Compound  Space group  Case  Functional  Remark  Result  experimental value
trigonal Cd3ZnSSe3  P3m1  -  Stillinger-Weber (force field)  -  bulk modulus 62 GPa  -
orthorhombic Co5CuTi6  Cmmm  -  PBEsol+DMFT  -  largest lasting moment of a d shell in the paramagnet 0.416 μB; largest instantaneous moment of a d shell 1.635 μB; mass enhancement of the quasiparticles 1.501  -
orthorhombic Pb2HgTe3  Immm  -  MACE-MPA-0 (machine-learned potential)  without LO-TO splitting  top optical phonon 96 cm-1  -
LiAlS2  I-42d  -  GGA-PBEsol  -  calculated smallest direct gap 3.377 eV  -
tetragonal PrSeCl  P4/nmm  -  r²SCAN  -  energy of formation -2.5 eV/atom  -
triclinic C23H25NO4  P-1  -  r2SCAN+D3(BJ)  doubtful: the cell isn't fully relaxed  volume 9 Å³/atom  volume = 9.66 Å³/atom (173 K, diffraction)
rhombohedral Au2Zn3Ga3  R32  -  r²SCAN  -  density of states within about 0.2 eV of the Fermi level 0.184 states/eV per atom  -
NiGeO3  R-3  R-3 order with 62% unlike pairs  PET-OMat-S (machine-learned potential)  not the ground state  shear modulus (Hill average) 54.94 GPa; Young's modulus (Hill average) 147.8 GPa; elastic constant C11 260.1 GPa; elastic constant C12 153.6 GPa; elastic constant C13 93.08 GPa; elastic constant C33 243.8 GPa  -